Simulation summary

Within DFT-r2SCAN, the Nb-Fe-Pt compound Nb2FePt9 (P4/mmm) is found to have a magnetic moment per atom of 0.0 μB/atom.

Within r²SCAN+rVV10, Tl2PbThSe4 (thallium lead thorium selenide) (P2/m) is found to have a formation energy relative to the convex hull of 7 meV per atom, a cohesion energy of 4.23 eV per atom, a density of 7.81 g/cm^3 and a formation energy with SOC of -1.044 eV per atom.

Ruddlesden–Popper Al2Dy2O7Sr was studied in DFT-r2SCAN, where its bulk modulus B equals 193 GPa. In experiments on it, the bulk modulus is 188 GPa (polycrystal, sound velocity).

RbRuF6 (rubidium ruthenium fluoride) (R-3m) was studied in DFT-r2SCAN, where its average volume per atom equals 16 Å³/atom.

Within DFT-r2SCAN, Ti3MoB4 (titanium molybdenum boride) (Pm) is found to have an unscreened intraband plasma energy of 3.57 eV, a lowest principal unscreened plasma frequency of 2.61 eV, a lowest plasmon excitation energy of 22.17 eV, a percentage of solar radiation absorbed by an opaque slab of 47 %, a T_vis of a 10 nm film of 21 % and a spectral extent of optical hyperbolicity of 0.00 eV.

the La-Mg-Ga compound LaMg2Ga6 (Immm) was studied in DFT-r2SCAN, where its mean Bader charge on lanthanum atoms equals 1.47 e, its mean Bader charge on magnesium atoms equals 1.57 e and its mean Bader charge on gallium atoms equals -0.77 e.

Within DFT-r2SCAN, the Sc-Zr compound ScZr5 (P-62m) is found to have a second-order elastic constant C11 of 154 GPa, a second-order elastic constant C12 of 50.3 GPa, a second-order elastic constant C13 of 56.4 GPa, a second-order elastic constant C33 of 158 GPa and a second-order elastic constant C44 of 40.2 GPa.

RbNbCl6 (C2/c) was studied in r²SCAN+rVV10 shifted to the HSE06 gap, where its direct-transition absorption onset at α = 1 × 10⁴ cm⁻¹ equals 3.39 eV, its calculated absorption threshold measured from the band-gap energy equals 0.08 eV, its direct-transition absorption onset at α = 10 × 10⁴ cm⁻¹ equals 3.49 eV, its α_dir(589 nm) equals 0.00 per μm and its theoretical maximum power conversion efficiency of a 0.5 μm thick solar cell from direct absorption equals 1.8 %.